DFT results

compound, space group, case, method, remark, result, experiment
Si2GeSn, "P3m1, #156", "Ga substituting for Si (Ga_Si) (next to 1 Si and 3 Sn), 1 in every 18 substituted", PET-OMat-S (machine-learned potential), -, substitution energy 0.18 eV, -
cesium potassium selenide (CsKSe3), "Cm, #8", -, DFT-PBEsol, -, hole effective mass (harmonic mean over directions) 1.383 m₀, -
Li8Ge2SO7, "Pm, #6", -, SevenNet-0+D3(BJ) (machine-learned potential), -, mean atomic volume 10.5 Å³/atom, -
cadmium chloride (CdCl2), "R-3m, #166", "2D sheet, 1 monolayer", DFT-r2SCAN, -, theoretical smallest valence-to-conduction band gap at the same k-point 4.596 eV, "bulk CdCl2 (R-3m): band gap 6.4 eV (single crystal, near-normal-incidence reflectance)"
copper silver aluminum sulfide (CuAgAl2S4), "I-4, #82", -, PET-OMat-S (machine-learned potential), -, mean atomic volume 20.1 Å³/atom, -
Ta3CN2, "Pmm2, #25", "neutral C antisite on the N site (C_N) (site 3 of 3), 24-atom supercell, referenced to the pure elements", DFT-PBEsol, -, defect formation energy 2.52 eV, -
In2CO, "P3m1, #156", -, DFT-r2SCAN, -, mean atomic volume 16.5 Å³/atom, -
tantalum oxide (Ta2O5), "Pmmn, #59", -, DFT-PBE, -, theoretical VBM–CBM gap 2.38 eV, Ta2O5 (phase not stated): band gap 4.0 eV (approximate)
Hf-Zr-Ni-Al compound Hf2ZrNi3Al3, "Amm2, #38", -, PET-OMat-S (machine-learned potential), -, formation energy -0.65 eV/atom, -
magnesium zinc oxide (Mg3Zn2O5), "Immm, #71", "(001)-oriented surface, 15.1-Å-thick slab", DFT-PBE, -, average nearest-neighbor distance 2.092 angstrom; geometric slab thickness excluding atomic radii 13.43 angstrom; minimum interatomic distance 2.029 angstrom, -
tungsten cobalt platinum phosphide (W2CoPtP2), "Pmn21, #31", "(100)-oriented surface, 5.9-Å-thick slab", DFT-PBEsol, -, WF 5.13 eV, -
Na2Ag3Cl5, C2/m, -, PBE+D3, doubtful: it includes the strain energy of another functional's geometry, formation energy -1.18 eV/atom, -
Co-Cu compound CoCu, "P-6m2, #187", -, DFT-PBEsol, -, net spin moment 0.77 μ_B/atom, -
YSc3InN5, R3m, "S substituting for N (site 5 of 5), 1 in 20", MACE-MPA-0 (machine-learned potential), -, substitution energy 0.56 eV, -
L10 AuCu, -, "(110)-oriented surface, 16.0-Å-thick slab", DFT-PBEsol, -, WF 5.01 eV, -
fcc Co, -, "(001)-oriented surface, 3.5-Å-thick slab", DFT-PBE, -, D(E) averaged from about 0.2 eV below to about 0.2 eV above E_F 1.205 states/eV per atom; near-E_F spin polarization -74.52 %; maximum site-projected spin moment 1.802 μ_B, -